First-principles data

## MoSeTe in #186, (0001) in-plane biaxial strain of +1.6%
PBE+D3(BJ) results
strain perpendicular to the (0001) plane: -0.679 %

## GaB5N4P2 in #38, external pressure of 0.5 GPa
MACE-MPA-0+D3(BJ) (machine-learned potential) results
remark: doubtful: it relaxed to a cell whose proportions differ from the given one's by over 8%
average volume per atom: 11.8 Å^3/atom

## zinc sulfide in #186, lattice fixed to that of ZnSe
PBE results
min. optical phonon freq. at Γ (imag. as negative): 71.67 1/cm
direction-averaged optical dielectric constant: 6.129
lab value: unstrained ZnS (zincblende, F-43m): electronic permittivity = 5.105 (polycrystal, CVD multispectral grade, high-frequency limit)

## wurtzite ZnTe in P63mc
PBE results
theoretical Eg^dir: 1.375 eV
lab value: ZnTe (P63mc): band gap = 2.3 eV (nanostructure, micro-photoluminescence of single nanowires at room temperature)

## MgSr3O4 in #123
PBEsol results
formation energy: -2.64 eV per atom

## Li2RhGaO4 in P-3m1
SCAN results
electron effective mass: 0.41 m0

## ordered TiTa0.5Nb0.5Ru2 in #123, uniaxial strain ε = +1% along [110]
r2SCAN results
length of lattice vector a: 4.420 Å
c-axis length: 6.216 Å
theoretical density: 10.58 g/cm3
avg. NN distance rNN: 2.699 Å
shortest center-to-vertex distance in the Ti coordination polyhedron: 2.695 Å
maximum first-shell bond length around titanium: 2.708 Å

## ordered W0.5Mo0.5S2 in #187, (0001) in-plane biaxial strain of +2%
GW (G0W0 from PBE) results
theoretical bandgap energy: 1.05 eV
lab value: unstrained W0.5Mo0.5S2 (alloy, P63/mmc): band gap = 1.4 eV (photoluminescence at ambient conditions)

## dicobalt germanide in #62, uniaxial strain ε = -2.25% along [100]
PBEsol results
magnetization M: 0.41 Bohr magnetons per atom

## VHfN2 in #187
optB88-vdW results
density of electronic states g(E) within roughly 0.2 eV on either side of the Fermi level: 0.474 states/eV per atom
average vF: 3.077 10⁵ m/s

## indium oxide in #164
r2SCAN results
ΔE (vs. Ia-3 phase): 169.5 meV/atom

## SiGe5 in #119, external pressure of 4.5 GPa
Tersoff (force field) results
min. optical phonon freq. at Γ (imag. as negative): 130.2 1/cm

## Ni2Fe3 in #12, (100) in-plane biaxial strain of +2.4%
CHGNet 0.3.0 (machine-learned potential) results
average volume per atom: 11.7 Å^3/atom

## IrNi3Ge2Si2 in Pm, +2% biaxial strain in the (001) plane
PBE results
maximum first-shell bond length around silicon: 2.828 Å
strain perpendicular to the (001) plane: -2.110 %

## α-tungsten
PET-OMAD-S (machine-learned potential) results
longitudinal sound velocity vl (polycrystalline): 4.829 km/s
transverse sound velocity vt of the polycrystalline aggregate: 2.473 km/s
elastic Debye temperature θD: 329.4 K
lab value: longitudinal speed of sound = 5208 m/s (bcc, polycrystal), transverse speed of sound = 2.9092 km/s, Debye temperature = 310 K (3-layer polytype, calorimetric, Debye curve fitted where Cm = half of 3R)

## ordered Cd0.5Mg0.5Te in #156, (0001) in-plane biaxial strain of -1.6%
PBE+D3(BJ) results
reciprocal of the direction-averaged inverse hole effective mass: 0.303 m0
strain energy: 3.828 meV/atom
mean in-plane stress σ∥ (positive = tensile): -1.083 GPa